{"compound": "Ru₃Re", "space_group": "P6₃/mmc, no. 194", "method": "r2SCAN", "mean density of states in a window of roughly ±0.2 eV centred on EF [states/eV per atom]": 0.668}
{"compound": "NbTa₂C₃", "space_group": "P3̄m1, no. 164", "method": "PBEsol", "atomic volume [Å³ per atom]": 11.0}
{"compound": "Cu₂Co(311)", "space_group": "Fm3̄m, no. 225", "system": "4.9 Å thick film", "method": "r2SCAN", "remark": "doubtful: the cells may differ in a second way, such as a distortion that only some of them made, so their differences needn't come from the stated change", "work function Φ [eV]": 4.24}
{"compound": "cubic Laves phase Zn₂Hf", "system": "Zr_Hf center, 1/8 substitution", "method": "LDA", "mean density of states in a window of roughly ±0.4 eV centred on EF [states/eV per atom]": 0.926}
{"compound": "Sn₂SSe", "space_group": "Pmc2₁, no. 26", "system": "2D form, 3 monolayers", "method": "rev-vdW-DF2", "remark": "doubtful", "valence band maximum below the vacuum level [eV]": 4.64}
{"compound": "SnSi₅C₆", "space_group": "P3m1, no. 156", "system": "N_C center (site 6 of 6), 16.7% N-doped", "method": "PBE+D3(BJ)", "remark": "doubtful: the moment doesn't fit the electron count, so bands are partly filled on this k-mesh", "total magnetization of the cell [μB]": 0.882, "maximum spin magnetic moment on a single atom [μB]": 0.367}
{"compound": "BeZnS2", "space_group": "P3m1", "system": "neutral Be-on-Zn antisite, under -3% of biaxial strain in the (0001) plane, 36-atom cell, from the pure elements", "method": "PBEsol", "remark": "doubtful: it includes the strain energy of another functional's geometry", "defect formation energy [eV]": -0.71}
{"compound": "TeSe(100)", "space_group": "C2, no. 5", "system": "11.0 Å thick film", "method": "PBE", "valence band maximum below the vacuum level [eV]": 5.40}
{"compound": "Sn₂K₂O₃", "space_group": "I2₁3, no. 199", "system": "V_K (q = 0) center, 28-site supercell, all Δμ = 0 relative to the elemental phases", "method": "WC", "remark": "doubtful: it includes the strain energy of another functional's geometry", "defect formation energy [eV]": 3.05}
{"compound": "MoW₂Si₆", "space_group": "C222, no. 21", "method": "PBEsol", "atomic volume [Å³ per atom]": 13.3}
{"compound": "zinc-blende GaN(110)", "space_group": "F4̄3m, no. 216", "system": "4.8 Å thick film", "method": "HSE06@PBE", "electron affinity χ [eV]": 4.02, "experiment": "GaN (wurtzite, P63mc): electron affinity 4.1 eV (298 K)"}
{"compound": "NbTaTi₂O₈", "space_group": "C222, no. 21", "method": "MACE-MPA-0 (machine-learned potential)", "remark": "doubtful: the cell and its end members may not have kept one structure", "ΔE_mix vs. I4̄m2 TiTaO₄ and I4̄m2 TiNbO₄ [meV per atom]": -4.536}
{"compound": "ZnMg₂O₃(010)", "space_group": "Immm, no. 71", "system": "4.3 Å thick film", "method": "PBE", "valence band maximum below the vacuum level [eV]": 5.06}
{"compound": "In₂PSb", "space_group": "R3m, no. 160", "system": "Se_Sb center, 1/7 substitution", "method": "PBEsol", "a-axis lattice constant [Å]": 4.375, "length of lattice vector c [Å]": 21.47, "⟨d⟩ from the doped site to its 4 NNs [Å]": 2.735, "change in cell volume per atom [%]": -0.661}
{"compound": "Al₃GaAs₂SbP", "space_group": "Pm, no. 6", "method": "SevenNet-0 (machine-learned potential)", "polycrystalline P-wave velocity [km s⁻¹]": 5.091, "S-wave velocity of the polycrystalline material [km s⁻¹]": 2.650, "Debye temperature from elastic wave velocities [K]": 305.7}
{"compound": "YFeNiSi2", "space_group": "I-4m2", "system": "(100) surface, 3.8 Å film", "method": "PBEsol", "remark": "doubtful", "calculated electronic band gap [eV]": 0.00}
{"compound": "rutile-type SiO₂", "method": "PBE", "E_form [eV/atom]": -2.62, "experiment": "formation enthalpy -874.4 kJ/mol (stishovite, 298 K)"}
{"compound": "Ga2TeSe", "space_group": "P-3m1", "system": "sheet, 3 layers", "method": "PBE+D3(BJ)", "calculated electronic band gap [eV]": 0.85, "experiment": "GaTe0.5Se0.5 (alloy, monoclinic, C2/m): band gap 1.8 eV (nanostructure, photoluminescence)"}
{"compound": "SiGe", "space_group": "I-4m2", "system": "neutral Cu interstitial, 30-atom cell, Si-rich", "method": "PET-OMat-S (machine-learned potential)", "defect formation energy [eV]": 1.53}
{"compound": "GeWO₅", "space_group": "Pmma, no. 51", "method": "rVV10", "remark": "doubtful: it includes the strain energy of another functional's geometry", "E_form [eV/atom]": -1.80}
{"compound": "CrSBr", "space_group": "Pmmn, no. 59", "method": "LDA", "atomic volume [Å³ per atom]": 20.9}
{"compound": "CdMgCl₄", "space_group": "C2/m, no. 12", "system": "2D form, number of layers: 1", "method": "PBEsol+D3", "energy of cleavage [J m⁻²]": 0.24}
{"compound": "VTa₂C₃", "system": "slab model of the (001) surface, slab thickness ca. 14 Å, Miller indices {110} in the underlying cubic lattice, Nb substitution at the outermost Ta positions", "method": "PBE", "calculated electronic band gap [eV]": 0.00}
{"compound": "NbTiCN", "space_group": "R3m, no. 160", "system": "V_Nb (q = 0) center, 28-site supercell, all Δμ = 0 relative to the elemental phases", "method": "PET-MAD-S 1.6 (machine-learned potential)", "defect formation energy [eV]": 3.39}